First-principles data

| Crystal | Symmetry | Case | Theory | Remark | Result | experiment |
|---|---|---|---|---|---|---|
| NbRu intermetallic | P4/mmm | at 3 GPa | PBEsol | - | V/N 15.3 Å3/atom | NbRu (P4/mmm) at ambient pressure: volume = 15.21 Å³/atom (diffraction) |
| BiSb3Se2Te4 | - | sheet | HSE06 | - | calculated VBM–CBM gap 1.01 eV | - |
| tin hafnium selenide SnHfSe4 | Cmmm | - | MACE-MPA-0 (machine-learned potential) | - | V/N 27.1 Å3/atom | - |
| rh-In2O3 | - | strained +3% in shear between [1-100] and [0001] | LDA | doubtful | m_h* (harmonic average over directions) 1.583 m₀ | - |
| NiCu2Al intermetallic | Cmmm | (010) biaxial strain, ε = +3% | PET-OMat-S (machine-learned potential) | - | strain energy E_s 1.236 meV/atom; mean in-plane stress σ_∥ (positive = tensile) 0.187 GPa | - |
| HgCd5Te6 | Cm | - | r2SCAN | - | heat of formation -0.50 eV per atom | - |
| β-NiAl | - | - | PBEsol | - | lattice parameter along the a axis 2.863 Å; volumetric mass density 6.061 g cm⁻³; mean nearest-neighbor separation 2.480 Å | a = 2.88 Å (CsCl type, 298 K), density = 5.86 g/cm³ |
| Ga2AlNAs2 | P3m1 | +1.5% biaxial strain in the (0001) plane, other dimensions held | PBEsol+D3(BJ) | - | near-Fermi-level density of states (DOS, window half-width ≈ 0.2 eV) 0.106 states/eV per atom | - |